Simulation summary

At the PBEsol level, CuNiPt2 (P-1) (remark: doubtful) shows a total magnetic moment per atom of 0.19 μB/atom.
According to r2SCAN, Ge2Zr (P6222) has a DOS within ~0.2 eV of E_F of 0.374 states/eV per atom.
At the PBEsol level, AgCo2Si4 (R-3m) (remark: without LO-TO splitting) shows a highest phonon wavenumber at q = 0 (without LO–TO splitting) of 381 cm-1.
According to rev-vdW-DF2, Bi4O12Sn3 (I4/mmm) has an atomic volume of 13.9 Å3/atom.
At the rev-vdW-DF2 level, C2Cu2N2OS (Pm) shows a B_0 of 14 GPa.
According to r2SCAN, MgMn3Ni3Sc5 (Imm2) has a DOS within ~0.4 eV of E_F of 0.839 states/eV per atom, a spin polarisation in the vicinity of the Fermi level of -31.82 % and a largest local magnetic moment (spin contribution) of 3.788 μ_B.
According to HSE06, Al6Co5 (Immm) (+0.8% uniaxial strain along [100]) has an atomic volume of 12.0 Å3/atom.
According to PET-OMat-S (machine-learned potential), CaPb2Te3 (Immm) (-0.5% uniaxial strain along [010]) has an atomic volume of 34.6 Å3/atom.
At the r2SCAN+D3(BJ) level, C8H6IN (P-1) shows a hole eff. mass (directional harmonic avg.) of 1.740 m0.
According to PBEsol, YGaB2O6 (R-3) has a conduction-band effective mass of 0.66 m0.
According to HSE06, O4PbPt (I41md) (on the lattice of SnPtO4) has an average nearest-neighbor distance ⟨d_NN⟩ of 1.968 Å and an average distance from the Pb site to its 6 nearest neighbors of 2.079 Å.
According to HSE06, Cr2LaSi2 (I4/mmm) (remark: not the ground state) has a DOS within ~0.2 eV of E_F of 0.276 states/eV per atom and a largest local magnetic moment (spin contribution) of 3.166 μ_B.
At the r2SCAN level, Al2LaPd2 (P4/nmm) shows a lattice parameter a of 4.432 Å, a lattice parameter c of 10.03 Å, a ρ_calc of 6.838 g/cc and an average nearest-neighbor distance ⟨d_NN⟩ of 2.687 Å. As measured, it has a = 4.439, c = 9.915 Å (tetragonal CaBe2Ge2 type, powder X-ray diffraction).
At the SevenNet-0 (machine-learned potential) level, Ba2CaRuSe6 (I4/m) (+2.4% biaxial strain in the (001) plane) shows an atomic volume of 29.2 Å3/atom.
At the HSE06 level, Ag2Au4Cd3 (C2/m) (-2.4% biaxial strain in the (010) plane) (remark: doubtful: the k-mesh, or the interpolation on it, may be too coarse) shows an elastic strain energy of 11.39 meV/atom and a mean biaxial stress (tension positive) of -2.746 GPa.
According to HSE06, Rb2S4SeTe (P1) has a conduction-band effective mass of 0.90 m0.